DFT results

DFT-PBE gives HfO2 (P42/nmc) (at 12 GPa) a lowest q = 0 optical phonon frequency ν_opt (minus sign if imaginary) of 113.4 cm^-1.
MEAM (force field) predicts that rock-salt NbC (Fm-3m) (-1.5% biaxial strain in the (111) plane) (remark: without LO-TO splitting) has a maximum zone-center phonon frequency (no LO-TO splitting) of 541 cm^-1. In experiments on unstrained NbC (Fm-3m), the zone-centre TO phonon is 17 THz (zone-centre optical mode, TO and LO not distinguished).
DFT-PBEsol predicts that MgHgO2 (P3m1) has a volume per atom of 14.5 A^3/atom.
LDA (VWN)+SOC gives NbTiB2 (P4/mmm) (on the lattice of TiNbC2) a theoretical energy band gap of 0.00 eV.
MACE-MPA-0 (machine-learned potential) predicts that NbSiO4 (P2) has an E_form of -2.60 eV/atom.
DFT-PBEsol gives GaSb-I a mean distance to the closest neighbouring atom of 2.646 Å, a lattice constant a of 6.111 Å and a mean Ga-site bond distance (CN = 4) of 2.646 Å. When it is measured, a = 6.096 Å (zincblende, 300 K).
r2SCAN+rVV10 predicts that NbLiO3 (C2/m) (remark: doubtful) has a hole eff. mass (directional harmonic avg.) of 1.468 m_e.
DFT-PBE predicts that rock-salt TaC (Fm-3m) has an E_form of -0.65 eV/atom. As measured, it has a formation enthalpy of -144.1 kJ/mol (298 K).
revPBE gives α-NaFeO2-type BiKS2 (P2/m order with 50% unlike pairs) an energy relative to the ordered R-3m structure of 0.000 meV/atom.
EAM (force field) predicts that MoW (Ama2) has a volume per atom of 16.5 A^3/atom.
PBE+D3(BJ) gives Cu2PI (P3m1) a theoretical density of 5.557 g cm⁻³, a mean distance to the closest neighbouring atom of 2.300 Å, a lattice constant a of 3.758 Å and a mean first-shell distance at the Cu site of 2.257 Å.
HSEsol gives BaSeO3 (P21/m) a theoretical smallest direct gap of 5.119 eV.
DFT-PBE gives Pb2HfTiO6 (Pmm2) (-0.5% biaxial strain in the (001) plane) a theoretical smallest direct gap of 2.423 eV.
DFT (r2SCAN) gives Mg6PAs3 (R-3m) a volume per atom of 22.9 A^3/atom.
DFT-PBEsol predicts that NbTa3C4 (C2/m) (+1.6% uniaxial strain along [010], other dimensions held) has a N(E) within ~0.2 eV of EF of 0.340 states/eV per atom, an E(ε) − E(0) of 4.860 meV/atom and an applied uniaxial stress (σ > 0 for tension) of 9.643 GPa.
hybrid DFT (HSE06) predicts that TaAlO4 (Pbcn) (+0.5% biaxial strain in the (001) plane) has a theoretical smallest direct gap of 4.952 eV.